Compound	Symmetry	Case	Method	Remark	Result	expt.
monoclinic TaSnSe$_4$	P2/m, #10	2D sheet, 1 layer thick	PBE+D3(BJ)	-	height between the outermost atoms 3.151 Å; lattice constant a 3.624 Å; lattice constant b 6.750 Å	-
rhombohedral CaSnF$_6$	R$\bar{3}$, #148	Sb at the Sn position (Sb$_{Sn}$), 1-in-4 replacement	rSCAN	-	computed widest gap near the Fermi level 3.602 eV; computed gap between filled and empty levels 0.404 eV	-
trigonal CaCd$_2$As$_2$	P$\bar{3}$m1, #164	(11$\bar{2}$0)-oriented surface, 4.5 Å thin film	DFT (PBE)	-	mean distance to the nearest neighbour 2.744 Å; distance between the film's outermost nuclei 2.550 Å; shortest distance between two atoms 2.691 Å	-
NaZnSb	-	(100) film, about 11 Å thick, with K for the outermost Na	WC	-	work function 2.8 eV	-
monoclinic Ir$_2$PdZnB$_2$	Cc, #9	-	DFT (PBE)	-	mean distance from Zn to its 3 nearest neighbours 2.537 Å	-
trigonal Cd$_3$HgSTe$_3$	P3m1, #156	-	DFT (PBEsol)	-	bulk modulus 44 GPa	-
trigonal CoNi$_2$Si$_6$	P$\bar{3}$m1, #164	(10$\bar{1}$0)-oriented surface, 13.0 Å thin film	DFT-LDA	doubtful: it includes the strain energy of another functional's geometry	surface energy 2.0 J/m2	-
LiSiNO	Pca21	(100) surface, 5.2 Å film	HSE06@PBE	-	electron affinity 2.0 eV	-
monoclinic HfZrO$_4$	P2$_1$/m, #11	(010)-oriented surface, 7.2 Å thin film	DFT-LDA	-	electron affinity 2.8 eV	-
Y2O3	R-3c	(0001) surface, 5.1 Å film	HSE06@PBE	-	ionization energy 4.6 eV	-
GeSc2SeTe3	Imm2	neutral Sc vacancy (next to 2 Se and 4 Te), 35-atom cell, from the pure elements	DFT (PBEsol)	-	formation energy 4.2 eV	-
zinc-blende InP	-	-	GFN1-xTB (tight binding)	-	volume 27 Å³/atom	volume = 25.41 Å³/atom (diffraction)
triclinic Rh$_2$SbSe$_8$	P$\bar{1}$, #2	-	DFT (PBE)	-	density of states within about 0.4 eV of the Fermi level 0.394 states/eV per atom; shear modulus (Hill average) 28.14 GPa; Young's modulus (Hill average) 72.13 GPa; highest zone-centre vibration of the computed cell 227.5 cm⁻¹; Poisson's ratio (Hill average) 0.282; longitudinal speed of sound in a polycrystal 3.814 km/s	-
rhombohedral Ga$_2$TeSe	R3m, #160	2D sheet, 2-layer	HSE06@PBE	-	computed band gap 1.6 eV	GaTe0.5Se0.5 (alloy, monoclinic, C2/m): band gap = 1.8 eV (nanostructure, photoluminescence)
tetragonal WGe$_2$	I4/mmm, #139	(100)-oriented surface, 6.7 Å thin film	DFT (PBE)	-	density of states within about 0.2 eV of the Fermi level 0.757 states/eV per atom	-
cubic Ag$_3$AsO$_4$	P$\bar{4}$3n, #218	Si at the As position (Si$_{As}$), 1-in-4 replacement	DFT (PBE)	doubtful	density of states within about 0.4 eV of the Fermi level 0.211 states/eV per atom	-